crystal & space group & system & functional & remark & result & experiment \\
\hline
Zr3N4 & I-43d & - & rev-vdW-DF2 & - & theoretical band gap 1.47 eV & Zr3N4 (phase not stated): band gap 2.2 eV (approximate value) \\
Zr$_{2}$ZnPbO$_{6}$ & P4/mmm, #123 & - & DFT (PBEsol) & - & density 6.601 g/cm³; mean distance to the nearest neighbour 2.223 Å; lattice constant a 5.811 Å; lattice constant c 4.105 Å; mean distance from the Zn site to its 12 nearest neighbours 2.897 Å & - \\
SiC & R$\bar{3}$m, #166 & +0.8% uniaxial strain along [11-20] & GLLB-SC & - & theoretical band gap 0.86 eV & unstrained SiC (6H): band gap 3.0 eV (indirect, approximate) \\
ordered Sc$_{0.75}$Al$_{0.25}$N & R$\bar{3}$m, #166 & - & PET-OMAD-S (machine-learned potential) & - & volume 10.4 Å³/atom & - \\
ZrHf$_{2}$GeSi$_{2}$N$_{8}$ & C2, #5 & +2% uniaxial strain along [010] & HSE06@PBE & - & theoretical smallest direct gap 3.089 eV & - \\
CaBa$_{2}$B$_{2}$O$_{6}$ & C2/m, #12 & -3% biaxial strain in the (001) plane & HSEsol & - & theoretical smallest direct gap 5.728 eV & - \\
SnMgO$_{2}$ & Amm2, #38 & - & MACE-MPA-0+D3(BJ) (machine-learned potential) & - & energy of formation -1.86 eV/atom & - \\
Sr$_{4}$As$_{3}$ & I$\bar{4}$3d, #220 & - & DFT (PBE) & doubtful & density of states within about 0.4 eV of the Fermi level 0.604 states/eV per atom & - \\
AuHf$_{2}$ & I4/mmm, #139 & on the lattice of Hf2Cu & DFT (PBEsol) & - & density of states within about 0.2 eV of the Fermi level 0.345 states/eV per atom; mean Fermi velocity 5.396 10⁵ m/s; Drude plasma energy (mean over directions) 4.102 eV; Drude plasma energy (in the basal plane) 4.058 eV; Drude plasma energy (along c) 4.189 eV; resistivity times mean free path, ρλ (mean over directions) 17.73 10⁻¹⁶ Ω m² & - \\
Al$_{4}$AsPN$_{2}$ & P$\bar{4}$2m, #111 & - & PET-OMAD-S (machine-learned potential) & - & elastic constant C44 72.55 GPa; Poisson's ratio (Hill average) 0.262; Vickers hardness (empirical estimate) 9.895 GPa; longitudinal speed of sound in a polycrystal 7.848 km/s; transverse speed of sound in a polycrystal 4.459 km/s; elastic Debye temperature 595.4 K & - \\
Rb2PtI6 & Fm-3m & +3% biaxial strain in the (001) plane, other dimensions held & hybrid DFT (HSE06) & - & theoretical smallest direct gap 1.354 eV & unstrained Rb2PtI6 (Fm-3m): band gap 1.33 eV (powder) \\
SnZrCa$_{2}$O$_{6}$ & P4/mmm, #123 & at 7.5 GPa & DFT (PBE) & - & volume 13.1 Å³/atom & - \\
Pt3PdGe4 & Pm & +1% uniaxial strain along [010] & DFT (r2SCAN) & - & longest distance from Pd to its first shell of neighbours 3.009 Å; mean transverse strain -0.337 % & - \\
AlTiBi$_{2}$O$_{6}$ & Amm2, #38 & - & MACE-MPA-0 (machine-learned potential) & - & volume 12.6 Å³/atom & - \\
ordered Zr$_{0.5}$Hf$_{0.5}$Si$_{0.5}$Ge$_{0.5}$ & Pmm2, #25 & - & DFT (r2SCAN) & - & density of states within about 0.2 eV of the Fermi level 0.369 states/eV per atom & - \\
CSi7 & Amm2 & - & DFT (PBEsol) & - & density 2.502 g/cm³; mean distance to the nearest neighbour 2.138 Å; lattice constant a 3.630 Å; lattice constant b 7.359 Å; lattice constant c 10.36 Å; mean distance from the C site to its 4 nearest neighbours 2.048 Å & - \\